When CsRb₂BiF₆ in R3 ((0001)-plane biaxial strain: -1%) is calculated with PBEsol, the average volume per atom is 23 Å^3/atom.

We ran PET-OMAD-S (machine-learned potential) on rock-salt cadmium oxide and found that its average volume per atom is 13 Å^3/atom. Experiment gives it a volume of 12.95 Å³/atom (diffraction).

When CuPtSn₈ in C222 is calculated with SevenNet-l3i5 (machine-learned potential), the average volume per atom is 25 Å^3/atom.

We ran PET-OMat-S (machine-learned potential) on Hg₂TiSe₂S₂ in Fmm2 and found that its average volume per atom is 28 Å^3/atom.

When Ti₂ZrZn₃ in P4/mmm is calculated with r2SCAN, the average volume per atom is 16 Å^3/atom.

We ran LAK on A15 Mo3Sn in Pm-3n and found that its average volume per atom is 17 Å^3/atom.

We ran PET-OMAD-S (machine-learned potential) on GaY2ScN4 in Cm and found that its average volume per atom is 13 Å^3/atom.

We ran r²SCAN+rVV10 on Al₅N₄As in Imm2 and found that its average volume per atom is 12 Å^3/atom.

When LaZnGa in Imm2 is calculated with PET-MAD-S 1.6 (machine-learned potential), the average volume per atom is 23 Å^3/atom.

We ran HSEsol on Al₂In₂PAsSb₂ in Fmm2 (ε_[100] = +1%, uniaxial) and found that its average volume per atom is 27 Å^3/atom.

When Hf₂N₂S in P3̄m1 is calculated with MS2, the average volume per atom is 14 Å^3/atom.

We ran AM05 on Fr₂AuScBr₂Cl₄ in I4/mmm and found that its average volume per atom is 34 Å^3/atom.